We ran BEEF-vdW on Ba2ZnO3 in Immm, #71 and found that its minimum optical phonon frequency ω_min at the Γ point (imaginary modes negative) is -82.59 1/cm. When CdAgPt2In2 in P-4m2, #115 is calculated with r2SCAN+SOC, the near-Fermi-level density of states (DOS, window half-width ≈ 0.2 eV) is 0.426 states/eV per atom. When Ti3VC2P2 in P3m1, #156 is calculated with DFT-HSE06 (remark: doubtful: it includes the strain energy of another functional's geometry), the formation energy is -1.09 eV/atom. We ran DFT-HSE06 on GdSnN in P4/nmm (at 0.5 GPa) and found that its near-Fermi-level density of states (DOS, window half-width ≈ 0.2 eV) is 0.369 states/eV per atom, its spin polarization ratio near the Fermi energy is 38.61 % and its largest on-site spin moment is 6.929 Bohr magnetons. When MgS in P4_2/mnm, #136 is calculated with evGW0@r2SCAN, the calculated minimum direct band gap is 5.467 eV. We ran r2SCAN+SOC on Ti2HfC in P6_3/mmc, #194 and found that its calculated energy gap is 0.00 eV. When HfTi2Ru in P4/mmm, #123 is calculated with DFT-PBEsol, the elastic stiffness coefficient c13 is 98.27 GPa, the elastic stiffness coefficient c33 is 214.0 GPa, the elastic stiffness coefficient c44 is 74.48 GPa, the direction-averaged Drude plasma frequency is 4.598 eV, the intraband plasma energy for polarisation parallel to the basal plane is 4.922 eV and the Drude plasma frequency for light polarized along c is 3.872 eV. We ran SCAN on Ta2V2CN3 in P3m1, #156 and found that its near-Fermi-level density of states (DOS, window half-width ≈ 0.2 eV) is 0.407 states/eV per atom. We ran BEEF-vdW on CuAu-ordered CuInS2 in P-4m2 (+3% biaxial strain in the (100) plane) (remark: without LO-TO splitting) and found that its highest-frequency Γ mode without LO–TO splitting is 267 1/cm. In the lab, unstrained CuInS2 (I-42d) shows a highest zone-centre phonon of 328 cm⁻¹ (infrared spectroscopy). We ran DFT (LDA) on ScSbSe in P4/nmm, #129 (+3% [001] uniaxial strain) and found that its near-Fermi-level density of states (DOS, window half-width ≈ 0.2 eV) is 0.387 states/eV per atom, its strain energy per atom is 7.118 meV atom⁻¹ and its uniaxial stress (tension positive) is 3.197 GPa. When BaSrBi2O2S3 in Cm, #8 is calculated with DFT-r2SCAN (remark: doubtful), the CBM effective mass is 0.46 m_0. We ran DFT-PBEsol on ordered Rb0.5Li0.5Cl in P4/nmm, #129 (uniaxial [001] strain of +2.4%, laterally clamped) and found that its calculated energy gap is 4.65 eV. We ran DFT-PBEsol on La2FeMo3C4 in C222, #21 and found that its near-Fermi-level density of states (DOS, window half-width ≈ 0.4 eV) is 0.684 states/eV per atom and its max. Γ phonon freq. (computed cell) is 552.3 1/cm. We ran DFT-HSE06 on GaAl2BAs4 in P3m1, #156 and found that its minimum optical phonon frequency ω_min at the Γ point (imaginary modes negative) is 57.75 1/cm. We ran r2SCAN+rVV10 on MoSe2 in P6_3mc, #186 and found that its calculated energy gap is 0.00 eV. Experiment gives MoSe2 (P63/mmc) a band gap of 1.1 eV (indirect). We ran MACE-MPA-0 (machine-learned potential) on CaBi2O6 in P-31m (+1% biaxial strain in the (0001) plane) and found that its average volume per atom is 15.5 Å³ per atom. When Ag2HgO4 in I4_1/a, #88 is calculated with DFT-PBEsol, the minimum optical phonon frequency ω_min at the Γ point (imaginary modes negative) is 66.27 1/cm. When CoCu2Sn2 in P-6m2, #187 is calculated with HSE12s, the calculated energy gap is 0.00 eV. We ran DFT-PBEsol on ordered AgAl0.5Ga0.5O2 in P-6m2, #187 (superlattice period 2 + 2) and found that its average volume per atom is 11.4 Å³ per atom. We ran HSE12s on BiAg2GaS4 in I-4 and found that its calculated energy gap is 2.25 eV. When Mg2SrWO6 in C2/m is calculated with TASK, the calculated energy gap is 3.96 eV. We ran HISS on ordered Ba0.25Sr0.75CuSb in C2/m, #12 and found that its average volume per atom is 27.1 Å³ per atom. When GaGeO3 in P-31m, #162 is calculated with HSE06+BSE, the refractive index at λ = 589 nm from the Bethe–Salpeter equation is 1.971. We ran DFT-HSE06 on NbWSi2C4 in P3m1, #156 and found that its average volume per atom is 11.7 Å³ per atom. We ran PET-OMat-S+D3(BJ) (machine-learned potential) on HfOTe in P4/nmm, #129 (remark: doubtful: it relaxed to a cell whose proportions differ from the given one's by over 8%) and found that its Tr(κL)/3 at room temperature is 7.818 W m⁻¹ K⁻¹, its phonon thermal conductivity perpendicular to the c-axis at room temperature is 11.08 W m⁻¹ K⁻¹, its lattice thermal conductivity κL along c at room temperature is 1.295 W m⁻¹ K⁻¹ and its average lattice thermal conductivity of the isotopically pure crystal at room temperature is 7.956 W m⁻¹ K⁻¹. We ran r2SCAN+D3(BJ)-ATM on ScTaO4 in I41/a and found that its formation energy is -3.46 eV/atom. We ran DFT-PBEsol on ordered Nb0.5Ta0.5Mo2 in Cmm2, #35 and found that its near-Fermi-level density of states (DOS, window half-width ≈ 0.2 eV) is 0.540 states/eV per atom, its Hill shear modulus is 103.5 GPa, its Young's modulus E in the Hill approximation is 273.0 GPa, its isotropic Poisson ratio (VRH) is 0.319, its polycrystalline P-wave velocity is 5.849 km s⁻¹ and its aggregate shear-wave velocity VS is 3.015 km s⁻¹. We ran r2SCAN+rVV10 on ScMoV4 in F-43m, #216 (in the unit cell of ScMoCr4) and found that its near-Fermi-level density of states (DOS, window half-width ≈ 0.2 eV) is 1.650 states/eV per atom. When BaSr4N2S2 in C2/m is calculated with AM05 (remark: doubtful: it includes the strain energy of another functional's geometry), the mixing energy relative to Sr5N2S2 and Ba5N2S2 in the C2/m structure is 5.781 meV atom⁻¹. When AgCd2GaTe4 in I-42m, #121 is calculated with DFT (LDA) (remark: doubtful: the gap is so narrow that the bands may be inverted), the CBM effective mass is 0.03 m_0. When SrAl2O4 in C2, #5 ((010) plane strained biaxially by +1.5%, remaining dimensions unchanged) is calculated with DFT-PBEsol, the calculated minimum direct band gap is 4.165 eV. In the lab, unstrained SrAl2O4 (P21) shows an optical gap of 6.5 eV (onset of fundamental absorption in VUV spectra). We ran Stillinger-Weber (force field) on Hg2SeTe in P3m1 (+0.75% uniaxial strain along [1-100]) and found that its strain energy per atom is 0.244 meV atom⁻¹ and its uniaxial stress (tension positive) is 0.334 GPa.